Calculated properties

LDA gives CdTi2Mo (P4/mmm) a calculated band gap of 0.00 eV.
WC+U gives Na2CoF2Cl2 (C2/m) (moments aligned ↑↑↓↓) a largest spin moment on one atom of 2.637 μB.
HSE06 gives ZrNbSi2As2 (P4mm) a density of states within about 0.2 eV of the Fermi level of 0.192 states/eV per atom.
r2SCAN predicts that TiRu4NiAl2 (R-3m) has a formation energy of -0.56 eV/atom.
HSE06+D3(BJ) gives ZnAs2F12 (P-1) (under 1.5 GPa pressure) a calculated smallest direct gap of 7.024 eV.
r2SCAN gives PbCrF6 (R-3m) (on the lattice of PbRhF6) a density of states within about 0.2 eV of the Fermi level of 0.650 states/eV per atom, a spin polarisation near the Fermi level of 100 % and a largest spin moment on one atom of 2.039 μB.
r2SCAN gives Ge5Si4C (Imm2) (under 5 GPa pressure) a volume of 18.3 Å³/atom.
WC gives a sheet of CdSn5O6 (remark: doubtful) an ionization energy of 4.67 eV.
mBJ predicts that CrVF6 (R-3) has a calculated band gap of 3.29 eV.
PET-MAD-S 1.6+D3(BJ) (machine-learned potential) predicts that La4SiGeBr4 (P2/m) (shear strain of +2.4% between the [100] and [010] directions) has an energy relative to the unstrained cell of 1.385 meV/atom and a shear stress of 0.571 GPa.
r2SCAN gives foordite (Nb2SnO6) a density of 5.673 g/cm³, a mean distance to the nearest neighbour of 1.911 Å, a lattice constant a of 17.18 Å, a lattice constant b of 4.889 Å, a lattice constant c of 5.586 Å and a β of the conventional cell of 91.40 °. In the lab, Nb2SnO6 (C2/c) shows a = 17.12 Å (film, 20 nm, X-ray diffraction, on the paper's own axes).
PBEsol predicts that Ga7As6Sb (R3m) has a formation energy of -0.27 eV/atom.